DFT results

compound; space group; system; experiment; functional; remark; result
Cu2NbVO6; R3; -4.5% [0001] uniaxial strain, lateral dimensions fixed; -; mBJ; doubtful; harmonic mean of the directional hole effective masses 3.522 m_e
TiGeO4; I4_1/amd; lattice parameters set to ZrGeO4 values; -; r²SCAN; -; harmonic mean of the directional hole effective masses 2.498 m_e
delta-GaSe; P63mc; +4.5% shear strain between [1-100] and [11-20]; GaSe (P63mc): hole mass = 1.33 m_e (film, 2 layers, in the basal plane, room-temperature ARPES); rev-vdW-DF2; -; "harmonic mean of the directional hole effective masses 0.191 m_e; ΔE vs. the undeformed cell 5.271 meV per atom; stress in shear 1.510 GPa"
Ge2SSe; Pmn21; -; -; rev-vdW-DF2; -; harmonic mean of the directional hole effective masses 0.305 m_e
Pb3CdS2Se2; R3m; -; -; r²SCAN; -; harmonic mean of the directional hole effective masses 0.304 m_e
LiCdInSe3; Cm; +1% biaxial strain in the (010) plane; -; PBEsol+D3(BJ); doubtful; harmonic mean of the directional hole effective masses 0.386 m_e
C16H8N2; P-1; -; -; rVV10; doubtful: the cell isn't fully relaxed; harmonic mean of the directional hole effective masses 2.929 m_e
Cu2Al4AsPSe4; C222; -; -; GGA-PBEsol; -; harmonic mean of the directional hole effective masses 0.354 m_e
Ca2Al2Se5; P-3m1; -; -; PBEsol+D3(BJ); -; harmonic mean of the directional hole effective masses 0.520 m_e
BeHgZn2Se4; R3m; -; -; GGA-PBEsol; -; "harmonic mean of the directional hole effective masses 0.181 m_e; isotropic shear modulus μ (Hill approximation) 25.10 GPa; Hill-averaged Young's modulus 66.39 GPa; elastic stiffness c11 95.05 GPa; elastic stiffness c12 41.45 GPa"
1T-tin diselenide; P-3m1; (10-10) in-plane biaxial strain of -0.75%; -; MS-PBEl; -; harmonic mean of the directional hole effective masses 0.437 m_e
Y2ScInN4; C2; -; -; GGA-PBEsol; -; "harmonic mean of the directional hole effective masses 0.356 m_e; ΔE relative to the Pmmm configuration -15.60 meV per atom"